DFT results

At the DFT-PBEsol level, P on the Te site in a sheet of InGeTe3 (4.17% P) shows a workfunction of 5.25 eV.
At the r2SCAN-L level, F on the O site (site 3 of 6) in VZnSc2O6 [P1] (1 in 18) shows a computed ε(lowest unoccupied) − ε(highest occupied) of 0.265 eV.
At the DFT-HSE06 level, Cu4Pt5Co [P4/mmm] shows a net spin moment of 0.29 μ_B/atom.
At the DFT-HSE06 level, the (10-10) surface of ZrGe2O6 [P-31m] (12.7 Å film) shows a computed band gap of 4.62 eV.
According to DFT-HSE06, the (10-10) surface of Pt2ZnGe2 [P-3m1] (11.2 Å film) (remark: doubtful) has an electronic density of states near the Fermi level (within about 0.2 eV) of 0.310 states/eV per atom.
According to vdW-DF, Fe on the Rh site in RhLiF6 [R-3] (1 in 4) (remark: doubtful: it includes the strain energy of another functional's geometry) has a substitution energy of -2.30 eV.
At the vdW-DF-C09 level, the (101) surface of MnAu4Ag [P4/mmm] (9.4 Å film) (remark: not the ground state; doubtful: it includes the strain energy of another functional's geometry) shows a surface formation energy of 1.90 J/m^2.
At the DFT (LDA) level, an ultrathin sheet of MoWS3Se [P2/m] (1 layer) (remark: doubtful) shows an E_vac − E_CBM of 3.79 eV.
At the RS-DDH level, a neutral Al-on-Ga antisite (site 4 of 5) in AlGa5Sb6 [Pm] (24-atom cell) shows a computed largest energy gap near the Fermi level of 0.723 eV and a computed ε(lowest unoccupied) − ε(highest occupied) of 0.723 eV.
According to vdW-DF, NbIrNiZn [I-4m2] (remark: doubtful: the average over energy may be far from the value at the Fermi level itself, and can even change the other way) has an electronic density of states near the Fermi level (within about 0.4 eV) of 0.627 states/eV per atom.
According to SevenNet-l3i5 (machine-learned potential), EuCo2Si2 [I4/mmm] has a K0 of 118 GPa.
At the PET-MAD-S 1.6 (machine-learned potential) level, the neutral Pd vacancy in Ag3Pd4Te [I4/mmm] (32-atom cell, from the pure elements) shows a defect formation energy of 0.60 eV.
According to v2-sregTM, a neutral Cu-on-Y antisite in Al3Cu2NiY3 [P31m] (27-atom cell) has an electronic density of states near the Fermi level (within about 0.4 eV) of 0.689 states/eV per atom.
According to DFT-PBEsol, MoRuAl [I4mm] (remark: without LO-TO splitting) has a maximum zone-center phonon frequency (no LO-TO splitting) of 356 1/cm.
According to MS-B86bl, TiHf2Se4Te2 [Cm] has an electronic density of states near the Fermi level (within about 0.2 eV) of 0.216 states/eV per atom.
According to DFT-HSE06, the (0 0 1) surface of trihafnium tetranitride [C2/m] (5.4 Å film) has a computed direct gap Eg,dir of 3.139 eV. When bulk Hf3N4 (I-43d) is measured, the band gap is 1.8 eV (at an unstated temperature, by x-ray absorption and emission).
According to DFT-r2SCAN, Al3Rh3IrCo2Ti3 [Imm2] has a K0 of 214 GPa.
According to DFT-r2SCAN, Lu substituting for Mg (4-fold site) in Mg3BN3 [P4/mmm] (1 in 12) has a length of lattice vector a of 3.153 Å, a c-axis lattice parameter of 7.669 Å, a doped-site bond distance d_avg, averaged over the 4 nearest neighbours of 2.278 Å and a ΔV/V (per-atom volumes) of 2.648 %.
According to DFT-r2SCAN, the neutral Pd vacancy in Ga4PdSc [P21/m] (24-atom cell) has an electronic density of states near the Fermi level (within about 0.4 eV) of 0.315 states/eV per atom.
At the TM level, Cu substituting for Ni (site 1 of 3) in Ni5AuAgIn5 [Cm] (1 in 15) (remark: doubtful: it includes the strain energy of another functional's geometry) shows a substitution energy of 0.25 eV.
At the r2SCAN+rVV10 level, BiPbCsCl6 [P312] shows an effective mass of electrons of 0.80 mₑ.
At the DFT-HSE06 level, Pt on the Zn site in chalcopyrite-type zinc silicon diphosphide (25% Pt) shows a computed largest energy gap near the Fermi level of 1.055 eV, a computed ε(lowest unoccupied) − ε(highest occupied) of 0.000 eV and a largest local magnetic moment (spin contribution) of 0.000 Bohr magnetons. In experiments on undoped ZnSiP2 (chalcopyrite, I-42d), the band gap is 2.07 eV (pseudodirect).
According to DFT-HSE06, TiGa13Al2As16 [R3] has a computed ε(lowest unoccupied) − ε(highest occupied) of 0.566 eV and a largest local magnetic moment (spin contribution) of 0.893 Bohr magnetons.
According to PET-OMat-S (machine-learned potential), the (11-20) surface of potassium chromium disulfide [P-3m1] (7.2 Å film) has a surface formation energy of 0.47 J/m^2.